{"formula": "HfSSe", "sg": "P3m1", "xc": "HSE06+D3(BJ)", "calculated smallest direct gap [eV]": 1.860}
{"formula": "Y2SeH4", "sg": "R-3m", "case": "keeping the Y2SH4 lattice", "xc": "WC", "calculated smallest direct gap [eV]": 1.193}
{"formula": "SiO2", "sg": "P2_1/c", "case": "(001) biaxial strain, ε = -2.4%", "lab value": "unstrained SiO2 (P42/mnm): optical gap 8.75 eV (single crystal, 290 K, optical absorption threshold)", "xc": "HSE06 hybrid DFT", "calculated smallest direct gap [eV]": 7.638}
{"formula": "Sc4InAl3N8", "sg": "R3m", "xc": "HSE06 hybrid DFT", "calculated smallest direct gap [eV]": 2.273, "hole mass (harmonic mean over directions) [m_e]": 0.591}
{"formula": "ordered GaP0.5As0.5", "sg": "P3m1", "lab value": "GaP0.5As0.5 (alloy, F-43m): smallest direct gap 2.04 eV (polycrystal, 1e+17 carriers per cm³, 300 K, electroreflectance)", "xc": "WC", "calculated smallest direct gap [eV]": 0.751}
{"formula": "ordered Sn0.5Si0.5O2", "sg": "Cmmm", "case": "under 5 GPa pressure", "xc": "DD-r²SCANH", "calculated smallest direct gap [eV]": 5.662}
{"formula": "weberite-type Y3TaO7", "sg": "C222_1", "xc": "DFT (PBEsol)", "calculated smallest direct gap [eV]": 3.812}
{"formula": "In2AlP3", "sg": "Imm2", "xc": "PBEsol+D3(BJ)", "calculated smallest direct gap [eV]": 1.214}
{"formula": "Sr6SnO8", "sg": "Fm-3m", "xc": "rev-vdW-DF2", "calculated smallest direct gap [eV]": 2.364}
{"formula": "SnHg2MgTe4", "sg": "I-4", "xc": "HSE06 hybrid DFT", "calculated smallest direct gap [eV]": 1.569}
{"formula": "NaSe", "sg": "P-1", "xc": "HSE06 hybrid DFT", "calculated smallest direct gap [eV]": 2.140}
{"formula": "ordered CaTe0.2Se0.8", "sg": "Immm", "case": "under 1 GPa pressure", "xc": "TPSSh", "calculated smallest direct gap [eV]": 2.559}
{"formula": "SrSnS2", "sg": "Cm", "case": "keeping the SrSnSe2 lattice", "xc": "DFT-LDA", "calculated smallest direct gap [eV]": 0.940}
{"formula": "Mg2Hg2SSe3", "sg": "P3m1", "xc": "HSE06 hybrid DFT", "calculated smallest direct gap [eV]": 0.958}
{"formula": "LiGaSe2", "sg": "I-42d", "lab value": "band gap 3.3 eV (powder, diffuse reflectance)", "xc": "HSE06 hybrid DFT", "calculated smallest direct gap [eV]": 3.183}
{"formula": "RbKCu2Se2", "sg": "P-3m1", "xc": "HSE06 hybrid DFT", "calculated smallest direct gap [eV]": 1.331}